Computed values

We ran GGA-PBE on AgInSeS [I2$_1$2$_1$2$_1$] (+2% biaxial strain in the (010) plane) and found that its length of lattice vector a is 6.111 Å, its b-axis lattice constant is 5.936 Å, its c-axis length is 12.04 Å, its theoretical density is 5.076 g/cm³, its ⟨d$_{NN}$⟩ is 2.571 Å and its shortest S nearest-neighbour distance is 2.540 Å.

When CoCuSb$_6$ [Pmn2$_1$] (+1.5% uniaxial strain along [010]) is calculated with PBE+D3(BJ), the length of lattice vector a is 4.019 Å, the b-axis lattice constant is 8.358 Å, the c-axis length is 10.73 Å, the theoretical density is 7.863 g/cm³, the ⟨d$_{NN}$⟩ is 2.632 Å and the shortest Co nearest-neighbour distance is 2.596 Å.

When SnHfO$_4$ [P-42$_1$m] (-1.5% uniaxial strain along [110]) is calculated with r²SCAN, the length of lattice vector a is 4.753 Å, the c-axis length is 6.468 Å, the theoretical density is 8.210 g/cm³, the ⟨d$_{NN}$⟩ is 2.051 Å, the shortest O nearest-neighbour distance is 2.033 Å and the largest O–ligand distance in the first coordination shell is 2.091 Å.

When Pt$_6$GeSi$_2$ [P31m] (+0.75% biaxial strain in the (0001) plane) is calculated with GGA-PBEsol, the length of lattice vector a is 6.647 Å.

When Cd$_2$MgSe$_3$ [P3m1] is calculated with GGA-PBEsol, the length of lattice vector a is 4.268 Å, the c-axis length is 10.41 Å, the theoretical density is 4.914 g/cm³, the ⟨d$_{NN}$⟩ is 2.600 Å, the shortest Cd nearest-neighbour distance is 2.624 Å and the largest Cd–ligand distance in the first coordination shell is 2.632 Å.

When LaYB$_4$C$_4$ [P4/m] is calculated with GGA-PBEsol, the length of lattice vector a is 5.364 Å, the c-axis length is 3.713 Å, the theoretical density is 4.959 g/cm³ and the ⟨d$_{NN}$⟩ is 1.769 Å.

We ran rev-vdW-DF2 on WBiI [P-6m2] and found that its length of lattice vector a is 3.394 Å, its c-axis length is 15.32 Å, its theoretical density is 11.29 g/cm³, its ⟨d$_{NN}$⟩ is 2.866 Å, its shortest W nearest-neighbour distance is 2.831 Å and its largest W–ligand distance in the first coordination shell is 2.901 Å.

When perovskite-type GdRh$_3$B is calculated with GGA-PBEsol, the length of lattice vector a is 4.163 Å, the theoretical density is 10.97 g/cm³, the ⟨d$_{NN}$⟩ is 2.254 Å, the shortest Rh nearest-neighbour distance is 2.082 Å and the largest Rh–ligand distance in the first coordination shell is 2.082 Å. Experimentally, it has a = 4.166 Å (cubic perovskite, 13 K, powder XRD).

We ran GGA-PBEsol on GeS$_2$-II and found that its length of lattice vector a is 5.586 Å, its c-axis length is 9.027 Å, its theoretical density is 3.225 g/cm³ and its ⟨d$_{NN}$⟩ is 2.237 Å. In the lab, it shows a = 5.48, c = 9.143 Å (diffraction). In the lab, GeS2 (orthorhombic, Fdd2) shows a density of 3.01 g/cm³.

When MoVS$_4$ [P-6m2] is calculated with PBE+D3(BJ), the length of lattice vector a is 3.143 Å, the c-axis length is 11.81 Å, the theoretical density is 4.520 g/cm³, the ⟨d$_{NN}$⟩ is 2.369 Å, the shortest V nearest-neighbour distance is 2.342 Å and the largest V–ligand distance in the first coordination shell is 2.342 Å.

When In4GaPSb4 [Cm] (-1% biaxial strain in the (010) plane) is calculated with GGA-PBE, the length of lattice vector a is 14.89 Å, the b-axis lattice constant is 4.570 Å, the c-axis length is 10.99 Å, the theoretical density is 5.360 g/cm³, the ⟨d$_{NN}$⟩ is 2.676 Å and the shortest Sb nearest-neighbour distance is 2.668 Å.

We ran r²SCAN on LaTiO$_3$ [R-3c] (at 2 GPa) and found that its length of lattice vector a is 5.597 Å, its c-axis length is 13.43 Å, its theoretical density is 6.423 g/cm³, its ⟨d$_{NN}$⟩ is 2.088 Å and its average distance from the Ti site to its 6 nearest neighbors is 1.994 Å.

When ZrRuN$_2$ [R-3m] (+2% biaxial strain in the (0001) plane) is calculated with GGA-PBE, the length of lattice vector a is 3.384 Å, the c-axis length is 13.25 Å, the theoretical density is 8.350 g/cm³, the ⟨d$_{NN}$⟩ is 2.224 Å, the shortest N nearest-neighbour distance is 2.202 Å and the largest N–ligand distance in the first coordination shell is 2.289 Å.

We ran GGA-PBEsol on Pt$_3$Cd$_3$Sn$_2$ [Pm] and found that its length of lattice vector a is 5.703 Å, its b-axis lattice constant is 4.320 Å, its theoretical density is 12.58 g/cm³, its ⟨d$_{NN}$⟩ is 2.712 Å, its conventional-cell β is 92.27 ° and its shortest Pt nearest-neighbour distance is 2.639 Å.

We ran GGA-PBEsol on GeTeO4 [Cmmm] and found that its length of lattice vector a is 6.756 Å, its b-axis lattice constant is 6.798 Å, its c-axis length is 3.095 Å, its theoretical density is 6.172 g/cm³, its ⟨d$_{NN}$⟩ is 1.962 Å and its shortest Ge nearest-neighbour distance is 1.900 Å.

When WMoO$_6$ [Pmm2] (at 20 GPa) is calculated with GGA-PBE, the length of lattice vector a is 3.700 Å, the b-axis lattice constant is 7.339 Å, the c-axis length is 3.815 Å, the theoretical density is 6.024 g/cm³, the ⟨d$_{NN}$⟩ is 1.799 Å and the largest W–ligand distance in the first coordination shell is 1.867 Å.